| compound | symmetry | case | method | result | experimental value |
|---|---|---|---|---|---|
| Cd2WMoO8 | P2 | - | PBE | bulk modulus 106 GPa | - |
| VPtSi | F-43m | - | PBEsol | density of states within about 0.2 eV of the Fermi level 0.820 states/eV per atom; mean Fermi velocity 1.622 10⁵ m/s; spin polarisation near the Fermi level 99.00 %; largest spin moment on one atom 0.992 μB | - |
| SmPd2Ga2 | I4/mmm | - | SevenNet-0 (machine-learned potential) | volume 19.2 Å³/atom | volume = 18.52 Å³/atom (298 K, diffraction) |
| Ba2ZrSnO6 | Fm-3m | at 2 GPa | HSE06@PBE | computed smallest direct gap 6.279 eV | BaZr0.5Sn0.5O3 (alloy, Pm-3m) at ambient pressure: band gap = 4.2 eV (UV-vis diffuse reflectance at room temperature) |